Simulation summary

crystal & space group & case & functional & remark & result & measured \\
\hline
MgCd4Se2Te3 & R3m & - & HSE06 & - & frequency of the lowest Γ-point optical mode (negative values denote imaginary frequencies) 23.15 cm^-1 & - \\
molybdenum tungsten sulfide MoWS6 & P4cc & - & r2SCAN+rVV10 & doubtful: it includes the strain energy of another functional's geometry & enthalpy of formation -0.46 eV per atom & - \\
ZrHfMo intermetallic & P3m1 & - & PBEsol & - & average volume per atom 19.0 Å^3/atom & - \\
SiAsS & P-1 & - & PET-MAD-S 1.6+D3(BJ) (machine-learned potential) & - & compression modulus 22 GPa & - \\
SnGeO4 & Pmmm & +1.5% uniaxial strain along [100] & HSE06 & - & average volume per atom 10.7 Å^3/atom & - \\
strontium platinum hydride Sr2PtH4 & I4/mmm & (001) biaxial strain, ε∥ = +2%, ε⊥ = 0 & vdW-DF3-opt1 & - & frequency of the lowest Γ-point optical mode (negative values denote imaginary frequencies) 80.74 cm^-1 & - \\
lutetium copper oxide Lu3CuO6 & P-1 & - & PBEsol & doubtful & ε∞ (isotropic average) 7.121; n∞ (orientational average) 2.668 & - \\
Cu2Sb-type manganese aluminum germanide & P4/nmm & - & HSEsol & - & magnetization M 1.15 μB per atom & saturation moment per atom 0.567 μB (Cu2Sb type) \\
Hf2ZrS2Se4 & C2/m & -2% biaxial strain parallel to (001) & rVV10 & - & energy difference ΔE with respect to the unstrained lattice 4.941 meV per atom; ⟨σ∥⟩ (tension positive) -1.667 GPa & - \\
Al4CS2O2 & Cmc21 & - & HSE06 & - & average volume per atom 16.3 Å^3/atom & - \\
K2ThSnSeS3 & Pm & - & r2SCAN & - & density ρ 4.324 g/cm3; mean nearest-neighbour distance 2.921 angstrom; lattice parameter a 7.425 angstrom; cell length b 4.267 angstrom; lattice constant c 7.712 angstrom; conventional unit-cell parameter β 108.3 degrees & - \\
lanthanum rhodium telluride LaRhTe & F-43m & - & vdW-DF3-opt1 & - & average volume per atom 25.1 Å^3/atom & - \\
NiAs-type barium oxide & - & -1% biaxial strain parallel to (11-20) & MACE-MPA-0 (machine-learned potential) & without LO-TO splitting & highest phonon wavenumber at q = 0 (without LO–TO splitting) 376 cm^-1 & unstrained BaO (Fm-3m): highest zone-centre phonon 146 cm⁻¹ (infrared TO mode) \\
In3PBi2 & P3m1 & - & rMS-RPBEl & - & average volume per atom 34.6 Å^3/atom & - \\
magnesium cadmium zinc telluride MgCdZn2Te4 & P-42m & - & HISS & - & calculated bandgap 2.50 eV & - \\
Ca2Cu2PAs & P-6m2 & +0.8% uniaxial strain along [1-100] & r2SCAN & - & lattice parameter a 4.110 angstrom; lattice constant c 7.901 angstrom; density ρ 4.522 g/cm3; mean nearest-neighbour distance 2.595 angstrom; minimum first-shell distance around P 2.363 angstrom; longest center-to-vertex distance in the P coordination polyhedron 2.376 angstrom & - \\